Calculations on MgAl₂SiO₆ (space group Pnma, orthorhombic) with DFT-r2SCAN yield a calculated smallest valence-to-conduction band separation at the same k-point of 5.91 eV. Calculations on LiV7As8 (space group C2/m) with DFT-r2SCAN yield an energy above the convex hull of competing phases of 32 meV/atom and a density of states at the Fermi energy of 0.37 per eV per atom. With r2SCAN+rVV10, we obtain for Te2S5 (space group P3121) an E_f of 0.04 eV per atom. Calculations on SmCoSi₂(110) surface (space group Cmcm, orthorhombic) (without spin polarization) with DFT-r2SCAN yield a work function of 3.16 eV. With r2SCAN+U+rVV10, we obtain for CdMnGeO₄ (space group Pnma, orthorhombic) a largest atomic magnetic moment of 4.21 μB, a magnetic polarization J of 0.00 T and an energy by which FM order is favored over the best competing order of -15 meV per magnetic atom. Calculations on MgTaO (space group Cm, monoclinic) with DFT-r2SCAN yield a mean atomic volume of 12.3 Å³/atom. Calculations on Bi2MnTe4 (space group R-3m) with r2SCAN+rVV10 yield a net magnetisation per magnetic atom with non-collinear spins allowed of 0.00 μB. With DFT-r2SCAN, we obtain for NaAgF₂(101̄4) surface (space group R3̄m, rhombohedral) a surface formation energy of 0.35 J m⁻². With DFT-r2SCAN, we obtain for Ti₃Fe₃Ir₃Ga₂Ge (space group Imm2, orthorhombic) a shear modulus G of 98 GPa and a Young's modulus (Y) of 253 GPa. With DFT-r2SCAN, we obtain for LiAgSn₂F₁₀·2H₂O (space group P1, triclinic) a D_calc of 4.19 g cm⁻³, an energy above the convex hull of competing phases of 20 meV/atom and a cohesive energy (E_coh) of 3.85 eV per atom. Calculations on (O₂)₂Al₄(F₂)F₁₄ (space group Pm, monoclinic) with r2SCAN+rVV10 yield an E_f of -2.61 eV per atom. Calculations on CuMgZnInSe₄(121) surface (space group I4̄, tetragonal) with r2SCAN+rVV10 yield a surface formation energy of 0.67 J m⁻². Calculations on WO2 (space group Pbcn) with r2SCAN+U yield a largest atomic magnetic moment of 1.00 μB, a magnetic polarization J of 0.67 T and an energy by which FM order is favored over the best competing order of 5 meV per magnetic atom. Calculations on BaAl₂Ge (space group Amm2, orthorhombic) with DFT-r2SCAN yield a calculated band gap of 0.00 eV. With r2SCAN+rVV10, we obtain for SiSO4 (space group C2) a D_calc of 2.13 g cm⁻³, an energy above the convex hull of competing phases of 44 meV/atom and a cohesive energy (E_coh) of 5.24 eV per atom. Calculations on NiAs-type magnesium telluride (compare: structure) with DFT (LDA) yield a LDA equilibrium volume of 24.99 Å³/atom and a formation energy in the local density approximation of -0.862 eV per atom. Measurements on MgTe (P63mc) find a volume of 33.00 Å³/atom (diffraction) and a formation enthalpy of -208 kJ/mol (powder, tabulated experimental enthalpy).